Calculated properties

Heusler MnPd2Al (Fm-3m); GGA-PBEsol; density of states N(E) averaged over approximately E_F ± 0.2 eV 0.471 states/eV per atom; average electron speed at the Fermi level 6.451 10⁵ m/s; spin polarisation in the vicinity of the Fermi level -19.70 %; largest single-site spin moment (m_max) 3.718 μB; vs experimental value: MnPd2Al (phase not stated): ordered moment = 4.4 μB (for Mn, disordered, neutron diffraction)
HfZrGe2O8 (I-4), +0.8% biaxial strain in the (001) plane; revTPSS; average electron effective mass 0.77 m0
Li3Bi (lithium bismuthide) (P6_3/mmc); HSE06@PBE; calculated minimum direct band gap 1.420 eV
CaCO3 (calcium carbonate) (P321); DFT-LDA (remark: doubtful: it includes the strain energy of another functional's geometry); formation energy -2.51 eV/atom; vs experimental value: CaCO3 (R-3c): formation enthalpy = -1207.6 kJ/mol, or -2.5032 eV/atom (298 K)
In6SbAs2P3 (P31m), +1% biaxial strain in the (0001) plane; GGA-PBE; cell volume per atom 29.5 A^3/atom
AuLiI2 (R3m); GGA-PBEsol (remark: without LO-TO splitting); highest-frequency Γ mode without LO–TO splitting 289 1/cm
SrPbHf2O6 (P4/mmm); GGA-PBE (remark: doubtful); average electron effective mass 0.82 m0
Ga7P6As (Cm); GFN1-xTB (tight binding); cell volume per atom 22.7 A^3/atom
InGaAl2N4 (I-4), +2.4% uniaxial strain along [100]; r²SCAN+D3(BJ)-ATM (remark: without LO-TO splitting); highest-frequency Γ mode without LO–TO splitting 719 1/cm
AgScO2 (P3m1); HSE06+D3(BJ); calculated minimum direct band gap 2.001 eV
CdZnGa4O8 (F-43m); GGA-PBE (remark: doubtful: it includes the strain energy of another functional's geometry); formation energy -1.68 eV/atom
NaLuO2 (R-3m); r2SCAN meta-GGA; lowest optical-branch frequency at the BZ center (negative for an imaginary mode) 137.1 1/cm
PtRh4Al5 (P4/m); PET-OMat-S (machine-learned potential); cell volume per atom 13.8 A^3/atom
YFe3GaBi (P-6m2); SevenNet-l3i5 (machine-learned potential) (remark: not the ground state); Voigt–Reuss–Hill shear modulus 25.25 GPa; Young's modulus (Voigt–Reuss–Hill average) 68.60 GPa; C11 104.6 GPa; C12 72.23 GPa; C13 48.26 GPa; C33 189.8 GPa
GeBi2Te4, ultrathin sheet; WC (remark: doubtful); ionisation energy 4.64 eV
Ca3AsBiO7 (I4mm), on the lattice of Ca3AsTaO7; BLYP; density of states N(E) averaged over approximately E_F ± 0.4 eV 0.123 states/eV per atom
CuZnSTe (R3m); GGA-PBEsol; formation energy -0.35 eV/atom
MnCoB2 (P21/m); GGA-PBEsol; formation energy -0.46 eV/atom
Na2Bi2Se3S (Imm2); HSE06@PBE; calculated minimum direct band gap 0.991 eV
InGaAl2P4 (P-4m2); DFT-LDA; cell volume per atom 21.1 A^3/atom
Ta3Mo (P4/mmm), -1.5% biaxial strain in the (001) plane; DFT-LDA (remark: without LO-TO splitting); highest-frequency Γ mode without LO–TO splitting 207 1/cm
YAlO3 (R32); GGA-PBE; lowest optical-branch frequency at the BZ center (negative for an imaginary mode) 123.7 1/cm; mean electronic dielectric constant ε_∞ 3.928; long-wavelength refractive index n_∞ averaged over polarisation directions 1.982; optical birefringence (extraordinary minus ordinary) -0.079; vs experimental value: YAlO3 (Pnma): size of the birefringence = 0.017 (single crystal, at 589 nm); YAlO3 (orthorhombic distorted perovskite (Pbnm), Pnma): electronic permittivity = 3.625 (single crystal, along b, 300 K, spectroscopic ellipsometry); YAlO3 (orthorhombic, Pnma): refractive index = 1.938 (single crystal, at 589 nm, birefringent)
Al8P7As (Cm); HSE06@PBE; calculated minimum direct band gap 1.298 eV
Cd4SnSiO8 (F-43m); WC; calculated energy band gap 0.35 eV